Computed values

compound & space group & system & theory & remark & result & experiment \\
\hline
C10H6N4O4 & Fmmm & - & r2SCAN+D3(BJ) & - & b 8.937 Å; lattice parameter c 17.12 Å; calculated density 1.810 g/cm³; average distance from each atom to its closest neighbor 1.178 Å; minimum first-shell coordination distance d_min of N 1.051 Å; first-shell N bond distance (max.) 1.051 Å & a = 6.117, b = 8.97, c = 17.25 Å (293 K, diffraction, on the paper's own axes) \\
C24H12 & P21/c & at 2 GPa & r2SCAN+D3(BJ) & doubtful: two programs disagree under rVV10 & b 4.487 Å & C24H12 (P21/c): b = 4.69 Å (on the paper's own axes) \\
PtAgCuAl intermetallic & Pmmm & - & DFT (r2SCAN) & - & b 3.899 Å; lattice parameter c 4.158 Å; calculated density 11.34 g/cm³; average distance from each atom to its closest neighbor 2.638 Å; minimum first-shell coordination distance d_min of Ag 2.638 Å; first-shell Ag bond distance (max.) 2.850 Å & - \\
C18H12N2S2 & P-1 & - & r2SCAN+D3(BJ) & - & b 7.539 Å; lattice parameter c 12.71 Å; calculated density 1.507 g/cm³; average distance from each atom to its closest neighbor 1.182 Å; minimum first-shell coordination distance d_min of S 1.665 Å; first-shell S bond distance (max.) 1.665 Å & - \\
Sr2RuFeO6 & C2/m & +1% uniaxial strain along [100] & hybrid DFT (HSE06) & - & b 5.519 Å; lattice parameter c 5.571 Å; calculated density 5.888 g/cm³; average distance from each atom to its closest neighbor 2.070 Å; minimum first-shell coordination distance d_min of O 1.937 Å; first-shell O bond distance (max.) 2.011 Å & - \\
C18H8B2N4O4 & P-1 & - & r2SCAN+D3(BJ) & - & b 5.922 Å; lattice parameter c 12.54 Å; calculated density 1.523 g/cm³; average distance from each atom to its closest neighbor 1.195 Å; minimum first-shell coordination distance d_min of H 1.079 Å; first-shell H bond distance (max.) 1.082 Å & a = 5.962, b = 6.024, c = 12.686 Å (single crystal, 173 K, single-crystal X-ray diffraction, on the paper's own axes) \\
C6H5NO2 & P-1 & pressurized to 1 GPa & HSE06+D3 & doubtful: two programs disagree under rVV10 & b 6.952 Å; lattice parameter c 7.265 Å; first-shell C bond distance (max.) 1.493 Å; relative change in volume ΔV/V0 -6.311 % & - \\
BiSeI & P2_1/m & - & HSE06+D3 & - & b 4.231 Å; lattice parameter c 7.535 Å; calculated density 6.260 g/cm³; average distance from each atom to its closest neighbor 2.931 Å; conventional unit cell angle β 92.70 deg & BiSeI (Pnma): density 7.16 g/cm³ (298 K, X-ray) \\